First-principles data

| formula | symmetry | theory | remark | net spin moment [Bohr magnetons per atom] | measured |
|---|---|---|---|---|---|
| Sb4O5I2 | P21/c | r2SCAN+D4 | - | 0.00 | - |
| Ni₉SiSb₂ | P3̄m1 | r²SCAN | - | 0.00 | - |
| chalcopyrite LISe | I4̄2d | HSE06 | - | 0.00 | - |
| IrY₃O₆ | R3̄ | HSE06 | - | 0.00 | - |
| Zn₃Mn₃As₄O₁₆ | P2₁/c | r2SCAN+U | - | 0.00 | - |
| γ-trititanium pentaoxide | - | r²SCAN | - | 0.25 | - |
| Ni₅ZrO₁₀B₂ | Pmc2₁ | r2SCAN+U | the magnetic order is undecided | 0.11 | - |
| Sc₁₀Ge₃Sb₃ | P6̄2m | r²SCAN | - | 0.00 | - |
| La₄TlTe₃ | I4/mmm | r2SCAN+rVV10 | - | 0.00 | - |
| scandium sesquisulfide | R3̄ | r2SCAN+rVV10 | - | 0.00 | - |
| NiCo₂V | R3̄m | r²SCAN | - | 0.28 | - |
| MnZn₃S₄ | I4̄2m | r2SCAN+rVV10 | - | 0.00 | - |
| Ga₄GeAs₂Te | I4̄2m | HSE06+D3 | - | 0.00 | - |
| CuZn2GaS4 | I-42m | r2SCANh | - | 0.00 | - |
| strontium metaniobate | Pbcn | HSE06 | - | 0.00 | - |
| MnSnB₂O₆ | R3̄ | r²SCAN | - | 0.00 | saturation moment per atom 0.502 μB (powder, in a saturating field, 1.8 K, saturation magnetization in fields up to 14 T) |